DFT-PBEsol run on Al3Pd3Sc2 in P-4m2, (001) biaxial strain, ε = +2.25% finished: computed band gap = 0.00 eV
DFT-PBE run on LiNbO3-type ZnGeO3 in R3c finished: computed band gap = 1.77 eV
DFT (LDA) run on CMo in P63mc finished: computed band gap = 0.00 eV; vs measured: CMo (phase not stated): band gap = 0 eV (a metal, no gap)
DFT-PBEsol run on GaAl3O6 in R3 finished: computed band gap = 4.77 eV; vs measured: GaAl3O6 (alloy, R-3c): band gap = 7.88 eV (film, XPS energy-loss onset)
DFT-PBE run on GdCo2GeSi in I4mm finished: computed band gap = 0.00 eV
GLLB-SC run on MoNa2O4 in Fd-3m, (111) biaxial strain, ε = -0.75% finished: computed band gap = 6.71 eV; vs measured: unstrained MoNa2O4 (Fd-3m): optical gap = 4.57 eV (absorption edge from [F(R)hv]^2 plot, UV-Vis diffuse reflectance)
HSE06@PBE run on CdIn2Se4 in I-42m, (001) biaxial strain, ε = -1.2% finished: computed band gap = 1.49 eV; vs measured: unstrained CdIn2Se4 (α, P-42m): band gap = 1.48 eV (indirect, optical absorption)
DFT-PBEsol run on GaTiTaO6 in P42nm, at 7.5 GPa finished: computed band gap = 1.77 eV